Q: What does r2SCAN meta-GGA give for Mg4HgTe5 [R-3m]?
A: The ΔEf is -0.76 eV per atom.

Q: What does GAM give for C₂Cl₁₆Si₆ [P1̄, No. 2] (pressurized to 3 GPa)?
A: The calculated minimum direct band gap is 4.714 eV.

Task: estimate the HSE06 hybrid DFT result for chalcopyrite AgInSe2 [I-42d] (+1.6% uniaxial strain along [001]).
Answer: energy at which optical absorption first reaches 10 per micrometre 2.533 eV, optical reflectivity at a wavelength of 589 nm 21.65 %, RI at 589 nm 2.703, optical constant k at λ = 589 nm 0.295, RI at 193 nm 2.254 and optical constant k at λ = 193 nm 1.525
Experimentally, unstrained AgInSe2 (chalcopyrite, I-42d) has a refractive index of 2.62 (at 10600 nm).

Q: What does PET-MAD-S 1.6 (machine-learned potential) give for Ag₅F₄I [I4/m, No. 87]?
A: The cell volume per atom is 17.3 A^3/atom.

Task: estimate the rVV10 result for C7H3ClN2O2 [P-1] (+2.25% biaxial strain in the (001) plane, other dimensions held).
Answer: total energy per atom referenced to zero strain 0.895 meV/atom and mean in-plane stress (negative in compression) 0.468 GPa

Q: What does vdW-DF2 give for CaClI [C2/m, No. 12] (remark: doubtful)?
A: The effective mass of electrons is 0.94 m_0.

Q: What does TPSSh give for CsHgInCl₆ [P312, No. 149]?
A: The cell volume per atom is 35.6 A^3/atom.

Q: What does PET-OMat-S (machine-learned potential) give for NiCo₂Pd [P3m1, No. 156]?
A: The cell volume per atom is 12.1 A^3/atom.

Q: What does PET-OMat-S (machine-learned potential) give for wurtzite-kesterite copper zinc silicon sulfide?
A: The cell volume per atom is 18.4 A^3/atom.
Experimentally, Cu2ZnSiS4 (Pmn21) has a volume of 18.26 Å³/atom (296 K, diffraction).

Task: estimate the DFT (PBEsol) result for Ta₂FeCu [P4/mmm, No. 123].
Answer: cell volume per atom 14.3 A^3/atom

Q: What does HSE06 hybrid DFT give for Cs₄RbAuO₂S [P4/mmm, No. 123]?
A: The ΔEf is -0.99 eV per atom.

Task: estimate the HSE06 hybrid DFT result for CaAuZn₃ [I4mm, No. 107].
Answer: cell volume per atom 20.0 A^3/atom

Q: What does r2SCAN meta-GGA give for Mn₆O [P3̄1m, No. 162] (uniaxial strain ε = -0.75% along [112̄0])?
A: The cell volume per atom is 9.9 A^3/atom.

Task: estimate the DFT (PBEsol) result for Si5Te6 [C2/m] (on the lattice of Si5Se6).
Answer: N(E) within ~0.4 eV of EF 0.331 states/eV per atom

Q: What does r2SCAN+D3(BJ) give for Bi₂AsSe₂ [C2/m, No. 12] (pressurized to 8 GPa)?
A: The lattice constant a is 10.65 Å, the unit-cell edge length b is 4.025 Å, the length of lattice vector c is 12.21 Å, the crystallographic density Dx is 9.005 g/cm^3, the average nearest-neighbor distance is 2.634 Å and the shortest Bi nearest-neighbour distance is 2.650 Å.

Task: estimate the r2SCAN meta-GGA result for Hg₂Cd₃Se₄Te [Imm2, No. 44] (remark: doubtful: the gap is so narrow that the bands may be crossed or inverted).
Answer: calculated Eg 0.13 eV

Task: estimate the rSCAN result for C₁₀H₈N₂ [P2₁/c, No. 14] (uniaxial strain ε = +3% along [001]) (remark: doubtful).
Answer: reciprocal of the direction-averaged inverse hole effective mass 3.983 m_0

Task: estimate the PET-MAD-S 1.6 (machine-learned potential) result for In₅GaAlSb₇ [R3m, No. 160] (remark: without LO-TO splitting).
Answer: highest Γ-point phonon frequency 182 1/cm

Q: What does DFT (PBEsol) give for Sn8GePb7 [P-4]?
A: The cell volume per atom is 36.8 A^3/atom.

Task: estimate the DFT (PBEsol) result for Mg₂LaSmCu₄ [P6̄m2, No. 187] (remark: doubtful).
Answer: N(E) within ~0.2 eV of EF 1.694 states/eV per atom

Q: What does DFT (PBEsol) give for sodium bismuth sulfide [I4₁/amd, No. 141] (uniaxial strain ε = +1% along [110])?
A: The mean strain normal to the load axis is -0.325 %.

Task: estimate the HSE06 hybrid DFT result for GaIn₅As₃Sb₃ [Pmm2, No. 25] (uniaxial strain ε = +3.6% along [100]).
Answer: calculated minimum direct band gap 0.250 eV

Task: estimate the PET-OMat-S+D3(BJ) (machine-learned potential) result for AlS2 [P-1] (remark: doubtful: it relaxed to a cell whose proportions differ from the given one's by over 8%).
Answer: Hill shear modulus 16.74 GPa, Hill Young's modulus EH 41.01 GPa and Hill-averaged Poisson ratio 0.225

Task: estimate the r2SCAN meta-GGA result for silver niobate [C2/m, No. 12].
Answer: median energy of optical transitions 6.743 eV

Task: estimate the PET-OMat-S+D3(BJ) (machine-learned potential) result for hexaiododisilane [R3̄, No. 148].
Answer: bulk modulus 8 GPa

Q: What does PET-OMat-S (machine-learned potential) give for Li₃NbS₂Se₂ [Cmm2, No. 35]?
A: The Hill shear modulus is 5.62 GPa, the Hill Young's modulus EH is 14.21 GPa, the Hill-averaged Poisson ratio is 0.266, the vL (polycrystal) is 2.735 km/s, the transverse elastic wave velocity in the polycrystal is 1.545 km/s and the Debye temperature from elastic constants is 165.3 K.

Task: estimate the HSE06 hybrid DFT result for Ca₂RuBiO₆ [Fm3̄m, No. 225].
Answer: crystallographic density Dx 5.666 g/cm^3, average nearest-neighbor distance 2.154 Å, lattice constant a 8.291 Å and Ca-site bond length averaged over the 12 nearest neighbours 2.935 Å

Task: estimate the SG4 result for ZnAl₄As₄Se [R3m, No. 160].
Answer: cell volume per atom 22.7 A^3/atom

Q: What does PET-OMat-S (machine-learned potential) give for Cd₃S₂Se [P6₃mc, No. 186]?
A: The ΔEf is -0.63 eV per atom.

Q: What does HSEsol give for V₂PdAu [P4/mmm, No. 123]?
A: The Debye temperature from elastic constants is 414.1 K.

Task: estimate the HSE06+D3 result for C2Cl4N3P [Cmcm] (+0.75% biaxial strain in the (010) plane).
Answer: lattice constant a 7.344 Å, unit-cell edge length b 12.81 Å, length of lattice vector c 8.832 Å, crystallographic density Dx 1.909 g/cm^3, average nearest-neighbor distance 1.553 Å and shortest C nearest-neighbour distance 1.306 Å

Task: estimate the PET-OMAD-S (machine-learned potential) result for lithium orthothiostannate [I4̄2m, No. 121].
Answer: lowest Γ-point phonon frequency excluding acoustic modes (imaginary reported as negative) 94.09 1/cm